BLYP run on antiperovskite Mn3GaC (Pm-3m), spins ferromagnetic finished: net spin moment = 0.77 μ_B/atom [lab value: Mn3GaC (cubic perovskite, Pm-3m): saturation moment per atom 0.852 μB (ferromagnetic cubic phase)]
PBE+U run on CdNiCl4, sheet finished: net spin moment = 0.33 μ_B/atom
PBE+D3(BJ) run on zincblende ZnS, (001) in-plane biaxial strain of +3% finished: calculated smallest direct gap = 1.951 eV [lab value: unstrained ZnS (β, zincblende, F-43m): band gap 3.84 eV]
DFT (r2SCAN) run on Sr₂MoVO₆ (#42) finished: largest local spin magnetic moment μ_spin = 1.540 μB
PBE+D3(BJ) run on CsRbSn₂Br₆ (#123) (remark: doubtful: it includes the strain energy of another functional's geometry) finished: ΔE_f = -1.40 eV/atom
PET-OMat-S (machine-learned potential) run on Ru₂IrNi (#187) finished: elastic stiffness constant C44 = 102.9 GPa, Poisson's ratio (Voigt–Reuss–Hill average) = 0.298, isotropic aggregate V_P = 5.640 km s⁻¹, isotropic aggregate V_S = 3.024 km s⁻¹, elastic Debye temperature θ_D = 423.4 K
DFT-PBE run on SrSc2B2O7 (R32) finished: ΔE_f = -2.97 eV/atom
PET-OMat-S (machine-learned potential) run on ordered Sn₀.₂₅Si₀.₇₅ (#115) finished: lowest ω_opt(Γ) (< 0 if imaginary) = 97.60 cm⁻¹
HSE06@PBE run on YInN₂ (#11), (010) in-plane biaxial strain of +1.5% finished: calculated bandgap energy = 1.31 eV
DFT-PBEsol run on MnCo6Pt (P4/mmm), -2% uniaxial strain along [110] (remark: doubtful) finished: DOS within ~0.2 eV of E_F = 1.124 states/eV per atom, DOS spin polarization near E_F = -52.01 %, largest local spin magnetic moment μ_spin = 2.448 μB, E(ε) − E(0) = 5.364 meV/atom, tension-positive uniaxial stress = -8.151 GPa
DFT (r2SCAN) run on ordered Ta₁.₅Nb₁.₅Si (#155) (remark: doubtful: it includes the strain energy of another functional's geometry) finished: ΔE_f = -0.32 eV/atom
DFT-PBEsol run on Fe9CoPtPd (Pm), -1.6% uniaxial strain along [001] finished: maximum first-shell bond length around palladium = 2.968 angstrom, average transverse strain = 0.658 %
SevenNet-0 (machine-learned potential) run on ordered K₀.₈Na₀.₂Cl (#71), at 4 GPa finished: enthalpy difference with respect to the I4/m structure = 0.080 meV/atom
PET-OMat-S (machine-learned potential) run on Mg₂SnS₃ (#164) finished: VRH shear modulus G = 39.50 GPa, Hill-averaged Young's modulus = 98.32 GPa, elastic stiffness constant C11 = 110.9 GPa, elastic stiffness constant C12 = 37.90 GPa, elastic stiffness constant C13 = 40.08 GPa, elastic stiffness constant C33 = 120.6 GPa
PBEsol+D3(BJ) run on InAlAsSb (#160) finished: atomic volume = 27.6 A^3/atom
DFT-PBEsol run on PdAg₂ZnAl₄ (#38), (010) plane strained biaxially by +1.6%, remaining dimensions unchanged finished: nearest-neighbor distance averaged over all atoms = 2.662 angstrom, d_min(Ag–first shell) = 2.810 angstrom, maximum first-shell bond length around silver = 3.029 angstrom
DFT-PBEsol run on ordered Hf₀.₅Zr₀.₅C (#166) finished: DOS within ~0.4 eV of E_F = 0.155 states/eV per atom
PBE+D3(BJ) run on InGaSSe (#164), (0001) in-plane biaxial strain of +1.2% finished: E(ε) − E(0) = 1.957 meV/atom, mean in-plane stress σ_∥ (positive = tensile) = 1.085 GPa
PBE+U run on K₂TaBiO₆ (#225) finished: lowest ω_opt(Γ) (< 0 if imaginary) = -113.7 cm⁻¹
rev-vdW-DF2 run on ordered Sb₂Se₀.₅Te₂.₅ (#1), (100) in-plane biaxial strain of +1% finished: calculated bandgap energy = 0.17 eV
DFT (r2SCAN) run on HfZrMo4 (F-43m) finished: calculated bandgap energy = 0.00 eV
DFT-PBEsol run on PbSrTi2O6 (P4mm) finished: orientationally averaged effective hole mass (harmonic average) = 1.493 m₀
DFT-PBEsol run on W₂IrPt (#25), (100) in-plane biaxial strain of -2.25% finished: atomic volume = 14.5 A^3/atom
optB88-vdW run on 1T-TiSe2 (P-3m1) finished: atomic volume = 22.7 A^3/atom [lab value: volume 21.60 Å³/atom (diffraction)]
DFT (r2SCAN) run on anti-CdCl2-type Cs₂O (#166) finished: unit-cell parameter a = 4.204 angstrom, c lattice constant = 20.21 angstrom, crystallographic density D_x = 4.539 g cm⁻³, nearest-neighbor distance averaged over all atoms = 2.860 angstrom, d_min(Cs–first shell) = 2.860 angstrom, maximum first-shell bond length around cesium = 2.860 angstrom [lab value: a = 4.269 Å (anti-CdCl2 type), density 4.65 g/cm³ (hexagonal, 298 K)]
DFT (r2SCAN) run on Rb₂WCl₆ (#225), at 1 GPa finished: DOS within ~0.2 eV of E_F = 1.166 states/eV per atom
DFT-PBE run on PtNiTe₂ (#164) finished: atomic volume = 20.3 A^3/atom
PET-OMat-S (machine-learned potential) run on θ-Ni2Si (P63/mmc) finished: atomic volume = 10.9 A^3/atom [lab value: volume 10.22 Å³/atom (diffraction)]
GW (G₀W₀@PBE) run on orthorhombic GeS (Pnma), -1.5% biaxial strain in the (100) plane finished: calculated bandgap energy = 1.02 eV [lab value: unstrained GeS (orthorhombic, Pnma): band gap 1.65 eV (direct)]
rigid-ion Morse (force field) run on ordered Mg₀.₅Zn₀.₅O (#156) finished: VRH shear modulus G = 34.33 GPa, Hill-averaged Young's modulus = 94.85 GPa, E − E(Pmn21) = 1.08 meV/atom
DFT-PBE run on La2ScAlO6 (P4/mmm), at 2 GPa finished: CBM effective mass = 0.63 m₀
MACE-MPA-0 (machine-learned potential) run on ZrSiSe (#129) finished: VRH shear modulus G = 80.91 GPa, Hill-averaged Young's modulus = 189.1 GPa, elastic stiffness constant C11 = 247.2 GPa, elastic stiffness constant C12 = 71.27 GPa, elastic stiffness constant C13 = 47.89 GPa, elastic stiffness constant C33 = 106.5 GPa